First-principles data

| Formula | Symmetry | System | measured | Method | Result |
|---|---|---|---|---|---|
| hexagonal hafnium disilicide (HfSi2) | P6_222, #180 | - | HfSi2 (Cmcm): band gap = 0 eV (metallic, no gap) | HSE06 | calculated band gap 0.00 eV |
| tetragonal Cu5 Ir1 | P4/mmm, #123 | - | - | r2SCAN | ρ 11.69 g/cc; mean NN distance 2.531 Å; a 2.617 Å; length of lattice vector c 10.58 Å; average distance from the Cu site to its 12 nearest neighbors 2.566 Å |
| hexagonal Mg7 P3 | P6_3mc, #186 | - | - | HSEsol | calculated band gap 0.00 eV |
| tetragonal Nb1 Ni8 | I4/mmm, #139 | biaxial ε∥ = -0.75%, (100) plane | - | SevenNet-l3i5 (machine-learned potential) | energy difference ΔE with respect to the unstrained lattice 1.228 meV atom⁻¹; average in-plane stress (tensile positive) -2.309 GPa |
| rhombohedral ordered Cd0.6Mg0.4Te | R3m, #160 | - | - | SevenNet-l3i5 (machine-learned potential) | formation energy per atom -0.64 eV per atom |
| Mg2Ge2As3P | C2 | - | - | MACE-MPA-0 (machine-learned potential) | incompressibility 59 GPa |
| rock-salt titanium carbide | - | - | formation enthalpy = -186 kJ/mol (298 K, calorimetry) | PET-MAD-S 1.6 (machine-learned potential) | formation energy per atom -1.05 eV per atom |
| La2Ni4InSi3 | P-4m2 | - | - | MACE-MPA-0 (machine-learned potential) | second-order elastic constant C44 47.51 GPa; Voigt-Reuss-Hill Poisson ratio ν_VRH 0.320; polycrystalline P-wave velocity 4.733 km/s; polycrystalline transverse sound velocity 2.436 km/s; Debye temperature from elastic wave velocities 313.5 K |